Calculated properties

formula	symmetry	system	theory	remark	result	lab value
Cs2SnI6	Fm-3m	gap: HSE06, wavelength: 589, thickness: 500	r²SCAN+rVV10	-	computed Kane energy at the minimum direct band gap 0.00 eV	-
SnO (stannous oxide)	No. 198	-	optB86b-vdW	-	mean atomic volume 18.0 Å³/atom	SnO (P4/nmm): volume = 18.13 Å³/atom (296 K, diffraction)
monoclinic Li2ZrO3	C2/c	-	G0W0 from r²SCAN	-	computed minimum direct gap minus fundamental gap from G0W0, excluding exciton binding 0.02 eV	-
NiCuBe2	Fm-3m	-	DFT-PBE	-	computed bandgap 0.00 eV	-
MgNb2N4	No. 9	-	DFT-r2SCAN	-	formation energy -1.13 eV atom⁻¹	-
GdTe	P-6m2	-	DFT-r2SCAN	-	shear modulus μ 36 GPa; Young's modulus of elasticity 91 GPa	-
K2AgF5	No. 123	-	DFT-r2SCAN	-	site magnetic moment (max.) 0.76 Bohr magnetons; magnetization 0.00 T	-
NaYS2 (sodium yttrium sulfide)	No. 12	-	DFT-r2SCAN	-	calculated density 3.28 g/cm³; signed distance to the hull of all other phases (positive above) 19 meV atom⁻¹; cohesive energy per atom 4.90 eV atom⁻¹	-
FeIr4Al3	No. 141	-	DFT-r2SCAN	-	mean atomic volume 13.5 Å³/atom	-
Sr2CaAl3Si3	No. 189	-	DFT-r2SCAN	-	mean atomic volume 24.1 Å³/atom	-
ZrPd3Si3	No. 63	-	DFT-r2SCAN	-	mean atomic volume 15.1 Å³/atom	volume = 14.91 Å³/atom (295 K, diffraction)
SiF4	I-43m	-	DFT-PBE	-	magnetization M 0.00 Bohr magnetons per atom	-
CsCu2F5	No. 109	-	r²SCAN+rVV10	-	formation energy -2.13 eV atom⁻¹	-
Hg2S	Cmcm	-	r²SCAN+rVV10	-	magnetization M 0.00 Bohr magnetons per atom	-
Cs2SeO4 (cesium selenate)	No. 62	-	DFT-r2SCAN	-	formation energy -1.56 eV atom⁻¹	formation enthalpy = -272.34 kcal/mol, or -1.6871 eV/atom (298 K)
AgInGeSe4	No. 82	-	r²SCAN+rVV10	-	mean atomic volume 26.0 Å³/atom	-
KFeSi2O6	No. 1	-	r²SCAN+U	-	site magnetic moment (max.) 3.76 Bohr magnetons; magnetization 0.00 T; energy advantage of parallel spin alignment over the best alternative arrangement -102 meV per magnetic atom	-
Gd2ReC2	No. 62	-	DFT-r2SCAN	-	magnetization M 0.00 Bohr magnetons per atom	-
Ce3Co2B2N3	No. 139	-	DFT-r2SCAN	-	calculated density 7.79 g/cm³; signed distance to the hull of all other phases (positive above) -5 meV atom⁻¹; cohesive energy per atom 6.00 eV atom⁻¹; electronic DOS g(EF) 0.59 per eV per atom	-
Cd4BeSe5	No. 82	-	DD-r²SCANH with spin-orbit coupling	-	computed bandgap 2.23 eV	-
Na2BeSiO4	No. 7	-	DFT-r2SCAN	-	magnetization M 0.00 Bohr magnetons per atom	-
SrLaSi4	No. 119	-	DFT-r2SCAN	-	magnetization M 0.00 Bohr magnetons per atom	-
GdHg2F8	No. 121	-	DFT-r2SCAN	-	calculated density 7.14 g/cm³; cohesive energy per atom 3.53 eV atom⁻¹; electronic DOS g(EF) 0.63 per eV per atom	-
Cs2HgSn	P3121	-	DFT-r2SCAN	-	formation energy -0.30 eV atom⁻¹	-
PbLu2F8	No. 8	-	DFT-HSE06	-	formation energy -3.73 eV atom⁻¹	-
Ba2CeNbO6 (barium cerium niobate)	No. 12	-	r²SCAN+U	the magnetic order is undecided	magnetization M 0.10 Bohr magnetons per atom	-
Ag2ReI2Cl4	No. 14	-	r²SCAN+rVV10	-	calculated density 5.28 g/cm³; signed distance to the hull of all other phases (positive above) 71 meV atom⁻¹; cohesive energy per atom 3.05 eV atom⁻¹; electronic DOS g(EF) 0.21 per eV per atom	-
BeCN2H(NH2)	No. 9	-	DFT-PBE	-	computed bandgap 3.71 eV	-
GdBi3O6	No. 12	-	r²SCAN+rVV10	-	formation energy -1.90 eV atom⁻¹	-
Lu2GeMoO8	No. 82	-	DFT-r2SCAN	-	formation energy -2.87 eV atom⁻¹	-
YMn2C	No. 129	-	the learned potential PET-OMATPES, at its own relaxed structure and not DFT's	-	V0 (MLIP-relaxed structure) 14.85 Å³/atom; MLFF-predicted E_form after MLFF relaxation -0.089 eV atom⁻¹; MLIP energy above competing phases (MLIP-relaxed structures) 195 meV atom⁻¹	-
CsH4IF4	No. 146	-	DFT-PBE	-	computed minimum vertical gap between the valence and conduction bands 4.67 eV	-